DFT results

B2 ScRu (Pm-3m), -1.5% [110] uniaxial strain
functional: DFT-PBEsol
remark: without LO-TO splitting
highest zone-center phonon: 227 cm-1

trigonal silver aluminum disulfide (P3m1), ε = +2% along [1-100], all other strain components zero
functional: DFT-PBEsol
remark: without LO-TO splitting
highest zone-center phonon: 434 cm-1

hexagonal Ni3Sb (P63/mmc)
functional: DFT (LDA)
remark: without LO-TO splitting
highest zone-center phonon: 276 cm-1

Mg2CdZn2O5 (R3m)
functional: MACE-MPA-0 (machine-learned potential)
remark: without LO-TO splitting
highest zone-center phonon: 560 cm-1

wurtzite cadmium(II) selenide (P63mc), -1.6% (0001) biaxial strain
functional: DFT-PBEsol
remark: without LO-TO splitting
highest zone-center phonon: 188 cm-1

FeSe2 (Pa-3)
functional: DFT-PBEsol
remark: without LO-TO splitting
highest zone-center phonon: 314 cm-1

HgZnSe2 (P3m1), on the lattice of HgZnS2
functional: DFT-PBEsol
remark: without LO-TO splitting
highest zone-center phonon: 264 cm-1

orthorhombic WMo2ReSe8 (Pmm2)
functional: GFN1-xTB (tight binding)
remark: doubtful: it relaxed to a cell whose proportions differ from the given one's by over 8%; without LO-TO splitting
highest zone-center phonon: 299 cm-1

rhombohedral SnZrO3 (R3m), +1% biaxial strain in (0001), no Poisson relaxation
functional: DFT-PBEsol
remark: without LO-TO splitting
highest zone-center phonon: 558 cm-1

hexagonal tungsten disulphide (P63/mmc), +2% (0001) biaxial strain
functional: PET-OMat-S+D3(BJ) (machine-learned potential)
remark: without LO-TO splitting
highest zone-center phonon: 430 cm-1
experiment: unstrained WS2 (P63/mmc): highest zone-centre phonon 438.3 cm⁻¹ (powder, 300 K, infrared reflectance)

full-Heusler VFe2Al
functional: DFT (r2SCAN)
remark: without LO-TO splitting
highest zone-center phonon: 393 cm-1

rhombohedral Li2ClBr (R-3m), shear strain of +1.5% between the [1-100] and [0001] directions
functional: DFT-PBE
remark: without LO-TO splitting
highest zone-center phonon: 369 cm-1

CuAu-ordered InGaSb2, +1% (001) biaxial strain
functional: DFT (LDA)
remark: without LO-TO splitting
highest zone-center phonon: 199 cm-1

trigonal InAlSb2 (P3m1)
functional: DFT-PBE
remark: without LO-TO splitting
highest zone-center phonon: 296 cm-1

orthorhombic indium dichloride (Pnna)
functional: PET-OMat-S (machine-learned potential)
remark: without LO-TO splitting
highest zone-center phonon: 314 cm-1

wurtzite aluminium antimonide, -1.5% [0001] uniaxial strain
functional: PET-OMat-S (machine-learned potential)
remark: without LO-TO splitting
highest zone-center phonon: 316 cm-1
experiment: unstrained AlSb (F-43m): highest zone-centre phonon 319 cm⁻¹ (infrared reststrahlen reflectivity)

PdAuGe2 (Pmn21)
functional: PET-OMat-S (machine-learned potential)
remark: without LO-TO splitting
highest zone-center phonon: 196 cm-1

Ga2AlAs2Sb (Imm2)
functional: DFT (r2SCAN)
remark: without LO-TO splitting
highest zone-center phonon: 362 cm-1

rhombohedral ScGaO3 (R32), keeping the InGaO3 lattice
functional: DFT-PBE
remark: without LO-TO splitting
highest zone-center phonon: 576 cm-1

monoclinic Rb2AuCuO2 (C2/m)
functional: DFT (r2SCAN)
remark: without LO-TO splitting
highest zone-center phonon: 609 cm-1

rock-salt scandium monoantimonide (Fm-3m)
functional: DFT-PBEsol
remark: without LO-TO splitting
highest zone-center phonon: 221 cm-1

Pb2CaFeO4 (Pmmm)
functional: SevenNet-0 (machine-learned potential)
remark: without LO-TO splitting
highest zone-center phonon: 532 cm-1

tetragonal NaCuS (P4/nmm), +2% (001) biaxial strain
functional: DFT-PBEsol
remark: without LO-TO splitting
highest zone-center phonon: 266 cm-1

tetragonal KScTi2O6 (P4/mmm)
functional: DFT-PBE
remark: without LO-TO splitting
highest zone-center phonon: 808 cm-1

trigonal Hf2GeO6 (P-3m1)
functional: SevenNet-0 (machine-learned potential)
remark: without LO-TO splitting
highest zone-center phonon: 596 cm-1

orthorhombic lanthanum trifluoride (Pnma), +0.5% [100] uniaxial strain
functional: PET-OMat-S (machine-learned potential)
remark: without LO-TO splitting
highest zone-center phonon: 434 cm-1

Fe2PdNi9 (Cmmm)
functional: MACE-MPA-0 (machine-learned potential)
remark: without LO-TO splitting
highest zone-center phonon: 263 cm-1

monoclinic TaW3 (P2/m)
functional: EAM (force field)
remark: without LO-TO splitting
highest zone-center phonon: 219 cm-1

trigonal Si2GeSn (P3m1)
functional: PET-OMAD-S (machine-learned potential)
remark: without LO-TO splitting
highest zone-center phonon: 370 cm-1

hexagonal NbAl (P-6m2)
functional: DFT (r2SCAN)
remark: without LO-TO splitting
highest zone-center phonon: 342 cm-1

rutile stannic oxide (P42/mnm), ε = +3% along [001], all other strain components zero
functional: DFT (LDA)
remark: without LO-TO splitting
highest zone-center phonon: 719 cm-1
experiment: unstrained SnO2 (rutile, P42/mnm): highest zone-centre phonon 776 cm⁻¹ (single crystal, B2g, Raman)

trigonal InAl2BP4 (P3m1)
functional: GFN1-xTB (tight binding)
remark: without LO-TO splitting
highest zone-center phonon: 642 cm-1